Simulation summary

monoclinic Ga₂O₃, S_{O} center, 4i lattice site, nearest-neighbour shell of 3 Ga atoms, mean separation 1.91 Å; r²SCAN; distance from the S atom to its nearest neighbour, O (charge +6) 1.53 Å; displacement of the S atom from the lattice site (charge +6) 1.73 Å; distance from the S atom to its nearest neighbour, O (charge +2) 1.68 Å; displacement of the S atom from the lattice site (charge +2) 0.70 Å; distance from the S atom to its nearest neighbour, Ga (charge 0) 2.18 Å; displacement of the S atom from the lattice site (charge 0) 0.44 Å
clean TiN(100) surface, bis(dimethylamino)dimethylsilane adsorbed, lateral cell area: 1.16 nm²; transition-state theory on r2SCAN+rVV10 (remark: not checked against measurements); Arrhenius activation energy of molecular desorption (250 °C) 1.31 eV; log10 of the prefactor of molecular desorption in s⁻¹ (250 °C) 20.5; log10 of the rate constant of molecular desorption in s⁻¹ (150 °C) 4.8; log10 of the rate constant of molecular desorption in s⁻¹ (250 °C) 7.8; log10 of the rate constant of molecular desorption in s⁻¹ (350 °C) 9.8; log10 of the rate constant of molecular desorption in s⁻¹ (450 °C) 11.3
W₂N (space group I4₁/amd); TASK (remark: not checked against measurements; the lattice has imaginary phonons at 295 K in one or more functionals); product ρλ of resistivity and mean free path (constant mean free path, along a) 8.25 ×10⁻¹⁶ Ω m²; product ρλ of resistivity and mean free path (constant mean free path, along c) 10.6 ×10⁻¹⁶ Ω m²; product ρλ of resistivity and mean free path (constant mean free path, averaged over directions) 8.90 ×10⁻¹⁶ Ω m²
bixbyite Sc₂O₃, Al_{Sc} center, lattice site of multiplicity 8 and Wyckoff letter a, bonded to 6 O, bond lengths averaging 2.12 Å; DD-RSH-CAM (remark: a further charge may be stable); lowest stable charge 0.00 e
amorphous In-Ga oxide (In:Ga = 3:1), O atom (bonded to 4 In at 2.14 to 2.35 Å), defect-free, quenched sample 1; r2SCAN with semicore states (remark: such values missed their lab check; a learned potential made the glass); quadrupole coupling C_Q of ¹⁷O -2.03 MHz
reaction RuOF4(g) + 3 H2(g) → Ru(s) + H2O(g) + 4 HF(g); rev-vdW-DF2 (remark: this method missed its lab check, putting depositions too far uphill); electronic reaction energy -4.72 eV; reaction free energy with each gas at 1 bar (200 °C) -5.14 eV; reaction free energy with each gas at 1 bar (300 °C) -5.32 eV; reaction free energy with each gas at 1 bar (400 °C) -5.49 eV
α-Al₂O₃ (space group R3̄c), C_{O}–Hᵢ pair, q = 0, S = 1/2, approximately C1 symmetry; r2SCAN on HSE06 geometries; net spin on all the Al atoms 0.09 electrons; net spin on all the C atoms 0.66 electrons; net spin on all the H atoms 0.06 electrons; net spin on all the O atoms 0.20 electrons
surface-hydroxylated m-HfO₂(1̄11) (2.3 OH_t and 2.3 OH_br per nm²), C atom (bonded to 3 H and C) of intact adsorbed EtI, 0.76 nm⁻² coverage; HSE06 ΔSCF on r2SCAN+rVV10 geometries (remark: not checked against measurements); core-level C 1s binding-energy shift (relative to C bonded to 3 H and C in gaseous EtI) -0.92 eV
interstitial C at the Σ3 (111)[11̄0] symmetric tilt grain boundary in CsCl-type NiAl, solute coverage 1.76 atoms/nm²; r²SCAN; shortest C-Ni distance 1.84 Å; shortest C-Al distance 2.05 Å; Bader charge of the C solute -2.30 e; expansion normal to the boundary, relative to the clean one 0.07 Å
gas-phase reaction Rh(acnac)3 + H2 → RhH(acnac)2 + Hacnac, acnac: 4-methylamino-3-penten-2-onato; ωB97M(2)//PBE0-D3(BJ) (remark: not checked against measurements; oxidative addition wasn't searched); activation enthalpy at 298 K (one step, from separated reactants) 191.6 kJ/mol
an extra Mo atom in amorphous TaB2, relaxed from the largest voids, mean over sites; r²SCAN (remark: a learned potential made the glass); Bader charge of Mo (at the easiest hop's saddle) 0.51 e; Bader volume of Mo (at the easiest hop's saddle) 13.6 Å³; magnetic moment of Mo (at the easiest hop's saddle) 0.0 μB; distance from Mo to its nearest atom (at the easiest hop's saddle) 2.09 Å
Rh_3 cluster adsorbed on Rh(111), lowest-energy isomer identified, without surface reaction; r2SCAN+rVV10 (remark: this method missed its lab check; the slab's magnetism may be an artefact); binding energy per atom against isolated adatoms (positive if bound) 0.58 eV; energy to detach one atom as an isolated adatom 1.09 eV; energy per atom relative to the bulk metal 1.04 eV; binding energy per atom against free atoms (positive if bound) 4.75 eV
BH3 adsorbed on Mo(110) precovered with 2.9 (CH3)3CN per nm², 1.75 nm² cell; rev-vdW-DF2; shortest bond from adsorbate B to surface Mo 2.28 Å; shortest bond from adsorbate H to surface Mo 1.99 Å; longest B-H bond length within the adsorbate 1.28 Å
4H-SiC (space group P6₃mc), Be_{C} center, 4H polytype, quasicubic carbon site, -2 charge state, defect density 1 × 10²⁰ cm⁻³, without phonon-electron scattering, orientational average; r2SCAN + T-matrix and Boltzmann transport (remark: this method missed its lab check on dopants that give free carriers; the defect's scattering is probably a little low; the change in the bonds probably reaches beyond the atoms calculated); reduction of the lattice thermal conductivity at 300 K 36 %; added thermal resistivity at 300 K 1.3 m K/kW
γ′-Ni3Al (space group Pm-3m); RPBE//rev-vdW-DF2 (remark: only collinear orders in a small cell were searched); net magnetic moment per formula unit 0.76 μB; largest atomic moment 0.26 μB [experiment: ordered moment 0.075 μB (cubic Cu3Au type (L1_2), for Ni, magnetisation)]
C11b-phase MoSi₂ bicrystal boundary of symmetric tilt type, with grain boundary plane (3 3 10) and rotation axis [11̄0]; RPBE (remark: not checked against measurements); grain boundary energy 1.973 J/m²